We ran PET-MAD-S 1.6 (machine-learned potential) on monoclinic Ga₂InN₃ [Cm, #8] and found that its V/N is 13 Å³ per atom.

We ran SCAN on trigonal Ni₂PtSi₆ [P-3m1, #164] and found that its V/N is 14 Å³ per atom.

We ran DFT (PBE) on orthorhombic B₄Fe₇Ni [Amm2, #38] (under 5 GPa) and found that its V/N is 9 Å³ per atom.

We ran DFT (PBEsol) on monoclinic COSSi₂ [Cc, #9] and found that its V/N is 16 Å³ per atom.

We ran DFT (r2SCAN) on trigonal C₄Nb₃Ta₂Ti₃ [P3m1, #156] ((0001) biaxial strain, ε = +2.4%) and found that its V/N is 14 Å³ per atom.

We ran DFT (PBEsol) on orthorhombic LiO₆SbW [Imma, #74] and found that its V/N is 15 Å³ per atom.

We ran MACE-MPA-0 (machine-learned potential) on AgIn [P-6m2] (-1% biaxial strain in the (11-20) plane) and found that its V/N is 21 Å³ per atom.

Experiment gives TeZn (P63mc) a volume of 27.59 Å³/atom (diffraction). We ran PET-OMAD-S (machine-learned potential) on hexagonal TeZn [P6₃mc, #186] and found that its V/N is 28 Å³ per atom.

We ran DFT (PBE) on orthorhombic BaCaHf₂O₆ [Pmm2, #25] (under 6 GPa) and found that its V/N is 14 Å³ per atom.

We ran rev-vdW-DF2 on Cd2OS [P3m1] (+2.4% biaxial strain in the (0001) plane) and found that its V/N is 22 Å³ per atom.

When SrCaTiO4 [I4mm] (-2% biaxial strain in the (001) plane) is calculated with DFT (PBE), the V/N is 13 Å³ per atom.

When unstrained Ti (P63/mmc) is measured, the volume is 17.66 Å³/atom (diffraction). When ω-Ti ((11-20) biaxial strain, ε = -1.6%) is calculated with DFT (LDA), the V/N is 16 Å³ per atom.